Simulation summary

| formula | symmetry | system | lab value | theory | remark | atomic volume [Å³ per atom] |
|---|---|---|---|---|---|---|
| MgZn2O3 | Cm | - | - | SevenNet-0 (machine-learned potential) | - | 12 |
| lithium iron(III) diphosphate (LiFeP2O7) | P2_1, no. 4 | under biaxial strain of +3% in the (001) plane | unstrained LiFeP2O7 (P21): volume 11.51 Å³/atom (diffraction) | CHGNet 0.3.0 (machine-learned potential) | - | 13 |
| marcasite-type ruthenium diantimonide | - | under biaxial strain of -1% in the (001) plane | unstrained RuSb2 (Pnnm): volume 21.05 Å³/atom (diffraction) | rev-vdW-DF2 | - | 22 |
| BST 50/50 (BaSrTi2O6) | P4mm, no. 99 | under biaxial strain of +3% in the (001) plane | - | rigid-ion Morse (force field) | - | 13 |
| Ag4OS | P-43m, no. 215 | - | - | DFT (PBEsol) | - | 21 |
| Zn2AsH | P4/mmm | - | - | DFT (PBEsol) | - | 14 |
| full-Heusler Pd2LiSi | - | - | - | PET-OMAD-S (machine-learned potential) | - | 13 |
| ordered MoS1.5Te0.5 | Imm2, no. 44 | - | - | PBE+D3(BJ) | - | 19 |
| fcc iridium | - | - | volume 14.15 Å³/atom (diffraction) | MACE-MPA-0 (machine-learned potential) | - | 14 |
| Zn4MgHf | Pmma, no. 51 | - | - | PET-MAD-S 1.6 (machine-learned potential) | - | 16 |
| SnZnS2 | Cm | - | - | PBE+D3(BJ) | - | 21 |
| beta-gallium mononitride | - | +0.75% strain applied along the [111] axis | unstrained GaN (P63mc): volume 11.52 Å³/atom (diffraction) | MACE-MPA-0+D3(BJ) (machine-learned potential) | - | 11 |
| AlCdZn | P4mm, no. 99 | -3% strain applied along the [110] axis | - | DFT-LDA | - | 17 |
| ReMo | Cmm2, no. 35 | - | - | PET-OMAD-S (machine-learned potential) | - | 15 |
| MoTiS4 | P-6m2, no. 187 | under biaxial strain of +1.5% in the (0001) plane | - | GFN1-xTB (tight binding) | doubtful: it relaxed to a cell whose proportions differ from the given one's by over 8% | 18 |
| Bi2AsTe3 | P-3m1, no. 164 | - | - | rev-vdW-DF2 | - | 32 |
| MnCdTe2 | Cmmm, no. 65 | under biaxial strain of -2% in the (100) plane | - | DFT (PBE) | - | 26 |
| Cd3HgTe4 | P-43m | at 8 GPa | - | DFT-LDA | - | 29 |
| Ru2B3 | P6_3/mmc, no. 194 | - | volume 9.36 Å³/atom (diffraction) | r2SCAN meta-GGA | - | 9 |
| bcc titanium | - | - | volume 17.68 Å³/atom (298 K, diffraction) | revPBE | - | 18 |
| MnFeCo3Pt3 | R-3m | - | - | PET-OMat-S (machine-learned potential) | - | 13 |
| ordered In0.25Ga0.75N | P3m1, no. 156 | - | - | DFT-LDA | - | 12 |
| 2H-aluminium nitride | - | - | volume 10.43 Å³/atom (diffraction) | MEAM (force field) | - | 10 |
| trigermanium tetranitride (Ge3N4) | I-43d, no. 220 | - | - | PET-OMAD-S (machine-learned potential) | - | 11 |
| ZnCoFeSi | F-43m, no. 216 | pressure: 3 GPa | - | BLYP | - | 12 |
| ordered Zr0.5Ti0.5Si | Pmmm, no. 47 | pressure: 6 GPa | - | DFT (PBEsol) | - | 15 |
| manganese bismuthide (MnBi) | P6_3/mmc, no. 194 | - | - | AM05 | - | 22 |
| SnNbO4 | Cmmm, no. 65 | pressure: 3 GPa | - | SevenNet-0 (machine-learned potential) | - | 12 |
| W2Mn2O7 | C2/m, no. 12 | - | - | PBE+U | - | 14 |
| TiW2 | Cmmm | -1.5% biaxial strain in the (001) plane | - | revPBE | - | 16 |
| Mg2CdAs2 | P-3m1, no. 164 | - | - | SCAN | - | 22 |
| SnS | F-43m | - | SnS (Pnma): volume 24.31 Å³/atom (diffraction) | DFT-LDA | - | 32 |